{"formula": "Ni2CuGa4", "sg": "I4/mmm", "xc": "LDA", "electronic density of states near the Fermi level (within about 0.2 eV) [states/eV per atom]": 0.345}
{"formula": "Au2CdSiSe2STe", "sg": "Cm, no. 8", "xc": "HSE", "formation energy from the elements [eV per atom]": -0.29}
{"formula": "In2Ga2AlN5", "sg": "R3m, no. 160", "xc": "GGA-PBEsol", "remark": "without LO-TO splitting", "maximum zone-center phonon frequency (no LO-TO splitting) [cm^-1]": 747}
{"formula": "Rb2AgAsF6", "sg": "Fm-3m", "case": "on the lattice of Rb2NaAsF6", "xc": "N12", "remark": "without LO-TO splitting", "maximum zone-center phonon frequency (no LO-TO splitting) [cm^-1]": 507}
{"formula": "Cd2MgZn3S6", "sg": "P1, no. 1", "xc": "GGA-PBEsol", "lowest optical-branch frequency at the BZ center (negative for an imaginary mode) [cm^-1]": 52.98, "average high-frequency dielectric constant": 5.808, "n∞ (orientational average)": 2.410}
{"formula": "Sr2MgSb2", "sg": "Cmc21, no. 36", "xc": "mBEEF", "electron effective mass [m_0]": 0.33}
{"formula": "ScCoSi", "sg": "P4/nmm, no. 129", "case": "on the lattice of LuCoSi", "xc": "HSE", "electronic density of states near the Fermi level (within about 0.2 eV) [states/eV per atom]": 0.242}
{"formula": "K3Ag3P2", "sg": "R-3m", "xc": "LDA", "volume per atom [Å^3/atom]": 24.3}
{"formula": "zirconium molybdate", "sg": "C2/m, no. 12", "measured": "ZrMo2O8 (C2/c): volume = 13.00 Å³/atom (diffraction)", "xc": "HSE06+D3(BJ)", "volume per atom [Å^3/atom]": 15.0}
{"formula": "Li2MgIr3Ni3Ga3", "sg": "Imm2", "xc": "GGA-PBEsol", "volume per atom [Å^3/atom]": 12.4}
{"formula": "W3Te4S2", "sg": "P1, no. 1", "xc": "rev-vdW-DF2", "remark": "doubtful", "electron effective mass [m_0]": 0.76}
{"formula": "Ti6HfAl", "sg": "P-6m2, no. 187", "xc": "GGA-PBEsol", "lowest optical-branch frequency at the BZ center (negative for an imaginary mode) [cm^-1]": 85.58}
{"formula": "Nb2CSi", "sg": "Imm2", "case": "on the lattice of W2CSi", "xc": "HSE", "remark": "doubtful: the cells may differ in a second way, such as a distortion that only some of them made, so their differences needn't come from the stated change", "electronic density of states near the Fermi level (within about 0.2 eV) [states/eV per atom]": 0.292, "avg. Fermi velocity vF [10⁵ m/s]": 4.009}
{"formula": "KAlS2", "sg": "R-3m, no. 166", "xc": "SOGGA", "electron effective mass [m_0]": 0.39}
{"formula": "AgCu2Al", "sg": "I4/mmm, no. 139", "xc": "SCAN+rVV10", "volume per atom [Å^3/atom]": 13.3}
{"formula": "Ba4In3Ga3Si2", "sg": "Imm2, no. 44", "xc": "GGA-PBEsol", "electronic density of states near the Fermi level (within about 0.4 eV) [states/eV per atom]": 0.579, "highest phonon frequency at q = 0 for the cell used in the calculation [cm^-1]": 304.1}
{"formula": "CoZnSn2O6", "sg": "R3", "xc": "SevenNet-l3i5 (machine-learned potential)", "modulus of rigidity (Hill average) [GPa]": 37.25, "aggregate Young's modulus Y (VRH) [GPa]": 102.5, "elastic stiffness c11 [GPa]": 241.7, "elastic stiffness c12 [GPa]": 127.9, "elastic stiffness c13 [GPa]": 84.95, "elastic stiffness c33 [GPa]": 181.1}
{"formula": "ZnGaAlS3O", "sg": "P1, no. 1", "xc": "GGA-PBEsol", "electron effective mass [m_0]": 0.26}
{"formula": "Cs2ScInI4Br2", "sg": "P-1, no. 2", "xc": "GGA-PBEsol", "modulus of rigidity (Hill average) [GPa]": 4.97, "aggregate Young's modulus Y (VRH) [GPa]": 13.43, "Hill-averaged Poisson ratio": 0.352, "polycrystalline longitudinal elastic wave velocity vl [km s⁻¹]": 2.227, "shear sound speed (polycrystalline) [km s⁻¹]": 1.063}
{"formula": "Al5As3Sb2", "sg": "R3m", "xc": "MACE-MPA-0 (machine-learned potential)", "remark": "without LO-TO splitting", "maximum zone-center phonon frequency (no LO-TO splitting) [cm^-1]": 343}
{"formula": "CaPdO3", "sg": "R-3", "xc": "DD-r2SCANH", "computed direct band gap [eV]": 3.003}
{"formula": "VRh3", "sg": "Pm-3m", "case": "+1.2% uniaxial strain along [001]", "xc": "GGA-PBEsol", "remark": "without LO-TO splitting", "maximum zone-center phonon frequency (no LO-TO splitting) [cm^-1]": 233}
{"formula": "InAl3As2Sb2", "sg": "R3m, no. 160", "xc": "HSE", "formation energy from the elements [eV per atom]": -0.38}
{"formula": "KPS2", "sg": "P-3m1, no. 164", "xc": "SCAN", "hole conductivity effective mass (directional harmonic mean) [m_0]": 0.793}
{"formula": "PtNi7", "sg": "Fm-3m, no. 225", "xc": "HSE", "remark": "doubtful", "volume per atom [Å^3/atom]": 11.9}
{"formula": "KCoS2", "sg": "R3m", "xc": "HSE", "electron effective mass [m_0]": 0.52}
{"formula": "LaPt2Zn3", "sg": "P6/mmm, no. 191", "xc": "HSE", "formation energy from the elements [eV per atom]": -0.83}
{"formula": "zirconium(IV) sulfide", "sg": "P63mc, no. 186", "xc": "rev-vdW-DF2", "volume per atom [Å^3/atom]": 22.7}
{"formula": "Mg2CdZnTe4", "sg": "P-4m2, no. 115", "case": "at 1.5 GPa", "xc": "r²SCAN", "remark": "doubtful: two programs disagree under PBEsol", "birefringence Δn (ne − no)": -0.018}
{"formula": "HfZr2Nb6Mo3", "sg": "Cmmm", "xc": "GGA-PBEsol", "computed bandgap energy [eV]": 0.00}
{"formula": "zinc sulphide", "sg": "P3m1, no. 156", "case": "-2% biaxial strain in the (11-20) plane", "measured": "unstrained ZnS (F-43m): highest zone-centre phonon = 276.9 cm⁻¹ (inelastic neutron scattering at room temperature)", "xc": "GGA-PBEsol", "remark": "without LO-TO splitting", "maximum zone-center phonon frequency (no LO-TO splitting) [cm^-1]": 350}
{"formula": "TaZrVN3", "sg": "P3, no. 143", "xc": "r²SCAN", "formation energy from the elements [eV per atom]": -1.31}